BaAg4As2 [P4_2/mnm], Si_As defect, 1 in 8 | DFT-r2SCAN | a-axis lattice constant: 8.315 Å | cell length c: 4.337 Å | avg. dopant–NN distance (6 neighbors): 2.636 Å | ΔV_atom/V_atom: -0.568 %
CdZn4SeTe4 [Cm] | DFT-r2SCAN | a-axis lattice constant: 7.501 Å | unit cell dimension b: 21.54 Å | cell length c: 4.325 Å
Si7C [Cm] | DFT-r2SCAN | a-axis lattice constant: 13.64 Å | unit cell dimension b: 3.630 Å | cell length c: 12.61 Å
Gd2AgZn [P4/mmm] | DFT-PBEsol | a-axis lattice constant: 3.586 Å | cell length c: 7.079 Å | ρ: 8.899 g/cm^3 | mean NN distance: 3.077 Å | smallest interatomic separation: 3.061 Å
InGa3Al2P6 [C222] | DFT-r2SCAN | a-axis lattice constant: 5.548 Å | unit cell dimension b: 16.57 Å | cell length c: 5.533 Å
Ta3B4 [Immm] | DFT-r2SCAN | a-axis lattice constant: 3.133 Å | unit cell dimension b: 3.288 Å | cell length c: 14.01 Å | ρ: 13.49 g/cm^3 | mean NN distance: 2.063 Å | mean Ta–neighbor distance (7 nearest neighbors): 2.414 Å [measured: a = 3.133 Å (on the paper's own axes), density 13.5 g/cm³ (D7b, orthorhombic)]
TiTaW2 [P4mm] | DFT-r2SCAN | a-axis lattice constant: 3.175 Å | cell length c: 6.559 Å
BiNbO4 [P-1], Ta substituting for Nb (site 2 of 2), 1 in 4 | DFT-r2SCAN | a-axis lattice constant: 5.552 Å | unit cell dimension b: 7.660 Å | cell length c: 7.928 Å | avg. dopant–NN distance (6 neighbors): 2.007 Å | ΔV_atom/V_atom: -0.304 %
RuAl2 [I4/mmm], Pb_Ru defect, 4.17% Pb | DFT-r2SCAN | a-axis lattice constant: 3.157 Å | cell length c: 8.404 Å | avg. dopant–NN distance (14 neighbors): 2.930 Å | ΔV_atom/V_atom: 1.749 %
ZrSnPtS6 [Cm] | r²SCAN+rVV10 | a-axis lattice constant: 18.28 Å | unit cell dimension b: 3.628 Å | cell length c: 5.827 Å | ρ: 5.134 g/cm^3 | mean NN distance: 2.461 Å | β (conventional cell): 90.72 degrees
Ag2GaAlSe4 [I-4] | DFT-r2SCAN | a-axis lattice constant: 6.006 Å | cell length c: 10.97 Å
Sr2Au3Al6 [P31m], Ca_Sr defect, 1 in 6 | DFT-r2SCAN | a-axis lattice constant: 7.954 Å | cell length c: 4.245 Å | avg. dopant–NN distance (15 neighbors): 3.372 Å | ΔV_atom/V_atom: -0.944 %
Ti5Te4 [I4/m], Co_Ti defect (7-fold site), 1 in 15 | DFT-r2SCAN | a-axis lattice constant: 10.25 Å | cell length c: 3.783 Å | avg. dopant–NN distance (7 neighbors): 2.630 Å | ΔV_atom/V_atom: 1.840 %
ScIn2N3 [P-3m1], Mg_Sc defect, 1 in 4 | DFT-r2SCAN | a-axis lattice constant: 3.258 Å | cell length c: 7.920 Å | avg. dopant–NN distance (6 neighbors): 2.277 Å | ΔV_atom/V_atom: -0.541 %
SrZnF4 [C2/c], Lu_Sr defect, 1 in 4 | DFT-PBEsol | a-axis lattice constant: 7.935 Å | unit cell dimension b: 11.40 Å | cell length c: 5.514 Å | avg. dopant–NN distance (8 neighbors): 2.243 Å | ΔV_atom/V_atom: -3.367 %
BaMnFeAs2 [I-4m2] | DFT-r2SCAN | a-axis lattice constant: 4.165 Å | cell length c: 12.85 Å